Computed values

monoclinic Rb3KCa2Pb2 in #6 (+1% equibiaxial strain in (100)) was studied in PET-MAD-S 1.6 (machine-learned potential), where its volume per atom equals 53 Å^3/atom.

orthorhombic MoPt2 in #71 (+2% equibiaxial strain in (010)) was studied in PBEsol, where its volume per atom equals 15 Å^3/atom. In experiments on unstrained MoPt2 (Immm), the volume is 14.77 Å³/atom (diffraction).

Within HSE06+D3, triclinic Hf3PtSe8 in #1 is found to have a volume per atom of 25 Å^3/atom.

Within rev-vdW-DF2, triclinic Sn2S3Se in #2 is found to have a volume per atom of 24 Å^3/atom.